Computed values

1. rhombohedral ScTi₂Mo₂Tc₂ in R3̄m, (101̄0) surface: DFT (r2SCAN) workfunction 3.72 eV
2. triclinic AlF₃ (aluminum fluoride) in P1: DFT (r2SCAN) average volume per atom 11.2 Å³ per atom [lab value: AlF3 (R-3c): volume = 10.92 Å³/atom (diffraction)]
3. orthorhombic Cr₃MnFe₄Al₈Si₈ in Cmm2, (001) surface: DFT (r2SCAN) surface energy per unit area 1.63 J m-2
4. monoclinic Li₄P₂Se₆ in C2/m: derived from HSE06, and from the study of doping limits (r2SCAN+rVV10, against HSE06's band edges) Fermi energy range ΔE_F between the two doping limits 0.95 eV
5. Mg6VMn3Fe5H30 in P1, neutral Mn vacancy: DFT (r2SCAN) net magnetic moment of the vacancy supercell relative to the pristine supercell -7 μ_B
6. monoclinic YZrF₇ in P2₁: DFT (r2SCAN) ΔH_f -4.22 eV atom⁻¹
7. rhombohedral MgAl₄N₄ in R3̄m: hybrid DFT (HSE06) theoretical minimum direct band gap 2.44 eV
8. orthorhombic BaCdSiTe₄ in Ama2: r2SCAN+rVV10 net magnetization 0.00 μ_B/atom
9. monoclinic Fe₃NiPt₂ in C2/m: DFT (r2SCAN) average volume per atom 13.2 Å³ per atom
10. Ni3Ir13 in Amm2, (013) surface: DFT (r2SCAN) surface energy per unit area 2.54 J m-2
11. BiSbF7 in P1: derived from HSE06, and from the study of self-trapping (r2SCAN+rVV10, with the carrier's self-interaction removed), with any spin-orbit correction theoretical bandgap with any SOC correction, minus the depth of the electron polaron level 1.39 eV
12. orthorhombic FeTeSe in P2₁2₁2₁: DFT (r2SCAN) theoretical density 6.47 g/cc, signed distance to the hull of all other phases (positive above) 112 meV per atom, E_coh 3.32 eV atom⁻¹, DOS at the Fermi level 0.20 per eV per atom